When Pb at the Sb position in trigonal Pd₆Ge₂Sb in #157 (1 in 6) is calculated with BEEF-vdW, the DOS near EF (about ±0.4 eV) is 0.222 states/eV per atom.

When tetragonal MnGe₄Se₅ in #79 is calculated with PBEsol, the net magnetic moment μ is 0.50 μB/atom.

We ran r2SCAN on monoclinic ordered Sc₂PSe₀.₅S₀.₅ in #15 and found that its avg. distance from Se to its 6 NNs is 2.760 Å and its avg. distance from S to its 6 NNs is 2.685 Å.

When the (100) facet of tetragonal cadmium sulfide (CdS) in #136 (10.6 Å film) is calculated with PBEsol, the theoretical smallest direct gap is 1.498 eV. In experiments on bulk CdS (P63mc), the band gap is 2.58 eV (at 1.3 K).

We ran r2SCAN on cubic HfVF₆ in #225 and found that its largest local magnetic moment (spin contribution) is 2.416 μB.

We ran PBEsol on cubic B₄As₃P in #215 and found that its directionally averaged hole effective mass (harmonic mean) is 0.251 m_e, its G_VRH is 135.4 GPa, its isotropic Young's modulus in the Voigt–Reuss–Hill (VRH) scheme is 311.2 GPa, its maximum zone-centre vibrational frequency of the computational cell is 746.5 cm-1, its excess enthalpy over a mechanical mixture of F-43m BP and F-43m BAs is 10.83 meV/atom and its ν_VRH is 0.149.

When rhombohedral ordered Sr₀.₅Ca₀.₅F in #166 is calculated with PBEsol, the volume per atom is 22.5 A^3/atom.

When the (101) surface of Zr4CoGa in P4/mcc (8.3 Å film) is calculated with LDA, the work function φ is 3.85 eV.